Simulation summary

Hf3Ge3N8 in R3
functional: DFT (PBEsol)
cell volume per atom: 13.2 Å3/atom

YAgTe2 in P-421m, +2% uniaxial strain parallel to [110]
functional: MACE-MPA-0 (machine-learned potential)
cell volume per atom: 30.3 Å3/atom

TiPdSi2 in P21/m, under biaxial strain of +0.8% in the (100) plane
functional: DFT (PBE)
cell volume per atom: 15.3 Å3/atom

InSbSTe2 in R3m
functional: DFT (LDA)
cell volume per atom: 27.3 Å3/atom

InGa3N3As in P3m1
functional: DFT (LDA)
cell volume per atom: 14.7 Å3/atom

K2MnCo2O4 in Cc
functional: PBE+U
cell volume per atom: 15.4 Å3/atom

HfZrO4 in P21/c
functional: DFT (PBEsol)
cell volume per atom: 12.5 Å3/atom

Hf2Zr3Ti3N8 in P2/m, under biaxial strain of -4.5% in the (001) plane
functional: vdW-DF-cx
cell volume per atom: 10.2 Å3/atom

W3MoGeSi7 in I4mm
functional: PET-OMAD-S (machine-learned potential)
cell volume per atom: 13.5 Å3/atom

SnIn in C2/m
functional: MACE-MPA-0 (machine-learned potential)
cell volume per atom: 27.4 Å3/atom

4H-SiC in P63mc, -2.4% uniaxial strain parallel to [0001]
functional: GFN1-xTB (tight binding)
cell volume per atom: 11.1 Å3/atom
experiment: unstrained SiC (R3m): volume = 10.36 Å³/atom (diffraction)

diamond (C), under biaxial strain of -2% in the (001) plane
functional: DFT (r2SCAN)
cell volume per atom: 5.5 Å3/atom
experiment: unstrained C (Fd-3m): volume = 5.67 Å³/atom (283 K, diffraction)

SiSn in P63mc
functional: MS2
cell volume per atom: 27.1 Å3/atom

CaLa2TiO6 in P21/c
functional: DFT (PBEsol)
cell volume per atom: 13.3 Å3/atom

TlGaSeTe in R3m
functional: PBE+D4
cell volume per atom: 29.9 Å3/atom

HfTiCN in R3m
functional: DFT (LDA)
cell volume per atom: 10.5 Å3/atom

SnGeSi2O8 in Imm2, under an applied pressure of 5 GPa
functional: DFT (PBEsol)
cell volume per atom: 9.1 Å3/atom

B2 RuHf
functional: PET-MAD-S 1.6 (machine-learned potential)
cell volume per atom: 17.0 Å3/atom
experiment: volume = 16.77 Å³/atom (diffraction)

Y6ScInN8 in C2/m
functional: DFT (PBE)
cell volume per atom: 14.1 Å3/atom

Fe6PdNi in P4/mmm
functional: PET-OMat-S (machine-learned potential)
remark: doubtful: it relaxed to a cell whose proportions differ from the given one's by over 8%
cell volume per atom: 12.2 Å3/atom

In3AlN4 in P-43m
functional: PET-MAD-S 1.6 (machine-learned potential)
cell volume per atom: 14.1 Å3/atom

tetragonal SrTiO3 in I4/mcm, +3% uniaxial strain parallel to [001]
functional: DFT (PBEsol)
cell volume per atom: 12.0 Å3/atom
experiment: unstrained SrTiO3 (I4/mcm): volume = 11.84 Å³/atom (diffraction)

YScBN3 in Imm2
functional: DFT (PBEsol)
cell volume per atom: 11.6 Å3/atom

RuIrCo in P3m1, +2% uniaxial strain parallel to [11-20]
functional: DFT (PBEsol)
cell volume per atom: 12.9 Å3/atom

hexagonal Li3P in P63/mmc, under biaxial strain of +0.5% in the (11-20) plane
functional: MACE-MPA-0+D3(BJ) (machine-learned potential)
cell volume per atom: 13.7 Å3/atom
experiment: unstrained Li3P (P63/mmc): volume = 14.63 Å³/atom (167 K, diffraction)

Hf2Au in I4/mmm
functional: SevenNet-l3i5 (machine-learned potential)
cell volume per atom: 20.6 Å3/atom
experiment: volume = 20.19 Å³/atom (diffraction)

GaAlAs2 in P3m1, under biaxial strain of -2.4% in the (0001) plane
functional: PET-OMat-S (machine-learned potential)
cell volume per atom: 22.8 Å3/atom

MnPdTi2O6 in R3
functional: PET-OMat-S (machine-learned potential)
cell volume per atom: 11.4 Å3/atom

BaAlSiH in P3m1
functional: DFT (PBE)
cell volume per atom: 21.3 Å3/atom

Pb2TeS in Imma
functional: SevenNet-0 (machine-learned potential)
cell volume per atom: 32.1 Å3/atom

ZrTiS4 in P-4m2
functional: DFT (PBE)
cell volume per atom: 19.7 Å3/atom

Zn4TeSe3 in P-43m
functional: DFT (PBEsol)
cell volume per atom: 23.8 Å3/atom